erbium oxide fluoride (ErOF) (P2_1/c) was studied in r2SCAN, where its density equals 8.25 g cm⁻³ and its signed distance to the hull of all other phases (positive above) equals -25 meV atom⁻¹. In experiments on ErOF (phase not stated), the density is 8.65 g/cm³.
Within r2SCAN, Hg5Ta2Te2S2 (P-3m1) (remark: the magnetic order is undecided) is found to have a largest atomic magnetic moment of 0.31 Bohr magnetons, a magnetic polarization J of 0.06 T, a magnitude of the spin polarization at the Fermi level of 43 % and an energy advantage of parallel spin alignment over the best alternative arrangement of 2 meV per magnetic atom.
beta-hafnium molybdate (C2/c) was studied in r2SCAN, where its atomic volume equals 13 A^3/atom.
Cu(Zn) in Zn2SnS4 (I-4) was studied in the study of a defect (r2SCAN, along one configuration coordinate), where its FWHM of the defect emission band at room temperature equals 0.27 eV and its defect electron-phonon coupling strength (Huang-Rhys S) equals 7.8.
KGe3TaO9 (P-6c2) was studied in r2SCAN, where its net magnetic moment μ equals 0.0 μB/atom.
iron monoboride (FeB) (Pccn) was studied in r2SCAN, where its atomic volume equals 8 A^3/atom. In the lab, FeB (Pnma) shows a volume of 8.23 Å³/atom (300 K, diffraction).
Within r2SCAN+D4, the (21-1) LiBiO2(OH)2 surface (P2_1/c) is found to have an E_surf of 0.8 J/m2.
Within r2SCAN, tripotassium vanadate (K3VO4) (P2_13) is found to have an atomic volume of 18 A^3/atom. As measured, K3VO4 (I-42m) has a volume of 17.82 Å³/atom (diffraction).
Within r2SCAN+rVV10, magnesium thioaluminate (MgAl2S4) (R-3m) is found to have a net magnetic moment μ of 0.0 μB/atom.
The (20-23) surface of LaGd (P63/mmc) was studied in r2SCAN, where its E_surf equals 0.8 J/m2.
CaBe2Al2N4 (P-3m1) was studied in r2SCAN, where its net magnetic moment μ equals 0.0 μB/atom.
Within r2SCAN, CsLuAu2Sb2 (P-3m1) is found to have a shear elastic modulus of 18 GPa and an E of 49 GPa.